Computed values

| formula | symmetry | case | theory | mean atomic volume [Å³ per atom] | experimental value |
|---|---|---|---|---|---|
| orthorhombic Sc2PdAuGa4 | No. 38 | - | TM | 17 | - |
| tetragonal Sc4IrCo3 | No. 123 | - | SevenNet-l3i5 (machine-learned potential) | 16 | - |
| orthorhombic PbCd4Se5 | No. 44 | uniaxial [001] strain of -3% | r2SCAN | 31 | - |
| MgPtGa | P-6m2 | - | MACE-MPA-0 (machine-learned potential) | 17 | - |
| LuNiGa5 | P4/mmm | +1.5% biaxial strain in the (001) plane | PBEsol | 17 | - |
| orthorhombic Ni2CuAgIn2 | No. 38 | - | r2SCAN | 17 | - |
| monoclinic HfZrGe2O8 | No. 12 | - | PBEsol | 11 | - |
| Mo4IrRhNi2 | P4/mmm | - | r2SCAN | 14 | - |
| rhombohedral HfNb2Si2C5 | No. 160 | -4.5% isotropic strain within the (0001) plane | PET-OMAD-S (machine-learned potential) | 12 | - |
| monoclinic BaPb2Ag3O6 | No. 12 | - | r2SCAN | 16 | - |
| rhombohedral CB4Cl6O | No. 160 | - | PET-OMAD-S+D3(BJ) (machine-learned potential) | 21 | volume 22.69 Å³/atom (292 K, diffraction) |
| cubic CeAgCd2 | No. 221 | - | SevenNet-0 (machine-learned potential) | 24 | - |
| rhombohedral elemental sulfur (S) | No. 148 | external pressure of 1.5 GPa | r²SCAN+D3(BJ) | 21 | S (R-3) at ambient pressure: volume 23.56 Å³/atom (183 K, diffraction) |
| tetragonal PbCrF6 | No. 87 | - | PBEsol | 18 | - |
| Pb4SnSe2Te3 | R-3m | - | PET-OMat-S (machine-learned potential) | 33 | - |
| trigonal V3NbAl2N2 | No. 156 | +1.5% isotropic strain within the (11-20) plane | PBEsol | 12 | - |